Crystal & Symmetry & experiment & Method & Remark & Result \\
\hline
RbGeCl3 & R3c & RbGeCl3 (P21/m): optical gap = 3.9 eV (powder, UV-visible absorption edge) & DFT-HSE06 & - & computed direct band gap 3.90 eV \\
Be7O6F2 & Cm & - & DFT-HSE06 & - & computed direct band gap 9.12 eV \\
LiAg2VO4 & Pmn21 & - & DFT-HSE06 & - & computed direct band gap 3.06 eV \\
NiTa2SeS4 & Cmcm & - & DFT-HSE06 & - & computed direct band gap 0.10 eV \\
YOCl & Pmmn & - & HSE06+D3 & - & computed direct band gap 6.44 eV; ρ 3.71 g/cm³; energy relative to competing phases 95 meV atom⁻¹ \\
Ag3AuP6 & P-1 & - & DFT-HSE06 & - & computed direct band gap 1.54 eV \\
Hg2OF2 & C2/m & - & DFT-HSE06 & - & computed direct band gap 2.67 eV \\
BaSrPb & Pnma & - & DFT-HSE06 & - & computed direct band gap 0.45 eV \\
KTh2SbTe3 & Cc & - & DFT-HSE06 & - & computed direct band gap 1.10 eV \\
PrPtH5 & Pmc21 & - & DFT-r2SCAN & 4f levels left out & computed direct band gap 1.27 eV \\
K5As2 & R-3m & - & DFT-HSE06 & - & computed direct band gap 0.39 eV \\
KCuZnTe2 & I-4m2 & - & DFT-HSE06 & - & computed direct band gap 1.93 eV \\
TlRa2PaO6 & R-3 & - & DFT-HSE06 & - & computed direct band gap 4.17 eV \\
KHo2CuSe4 & Cmcm & - & DFT-HSE06 & 4f levels left out & computed direct band gap 1.97 eV \\
Tl3CrBrCl4 & C2 & - & r²SCAN+U+rVV10 & - & computed direct band gap 2.03 eV \\
VO2F & Cc & - & DFT-HSE06 & - & computed direct band gap 3.32 eV \\
Ba3BeMn2O6 & C2 & - & DFT-HSE06 & - & computed direct band gap 3.05 eV \\
MgC2 & P42/mnm & - & DFT-r2SCAN & - & computed direct band gap 3.26 eV \\
CrMoO3 & R3c & - & r²SCAN+U & - & computed direct band gap 2.86 eV \\
Au2HfCl4F2 & Fmmm & - & DFT-HSE06 & - & computed direct band gap 1.82 eV \\
SbNH3Cl5 & P1 & - & DFT-HSE06 & - & computed direct band gap 4.56 eV \\
CsFe2AuO5 & Cmme & - & r²SCAN+U & - & computed direct band gap 1.43 eV \\
ThNBr & P4/nmm & - & DFT-HSE06 & - & computed direct band gap 3.79 eV \\
KLiS2O7 & P1 & - & DFT-HSE06 & - & computed direct band gap 7.67 eV \\
Sr2PI & P63/mmc & - & HSEsol & - & computed direct band gap 2.40 eV; computed electronic band gap Eg with SOC included 2.25 eV; ρ 4.10 g/cm³; energy relative to competing phases -68 meV atom⁻¹ \\
orthorhombic Cu2ZnSiSe4 & - & smallest direct gap = 2.35 eV (wurtz-stannite, 300 K) & DFT-HSE06 & - & computed direct band gap 1.68 eV \\
WI2Cl4 & P-1 & - & HSEsol & - & computed direct band gap 0.75 eV; ρ 4.46 g/cm³; energy relative to competing phases 72 meV atom⁻¹ \\
LiBaP7 & P213 & - & r²SCANh & - & computed direct band gap 3.11 eV; ρ 2.52 g/cm³; energy relative to competing phases 34 meV atom⁻¹ \\
NaAlH4 & P3121 & - & DFT-PBE & - & computed direct band gap 5.62 eV \\
EuSiF6 & R-3 & - & r²SCAN+rVV10 & - & computed direct band gap 1.62 eV \\
TlAgF6 & P-1 & - & DFT-HSE06 & - & computed direct band gap 3.00 eV \\
BaZnO2 & Fd-3m & - & r²SCANh & - & computed direct band gap 1.20 eV; ρ 5.04 g/cm³; energy relative to competing phases 835 meV atom⁻¹ \\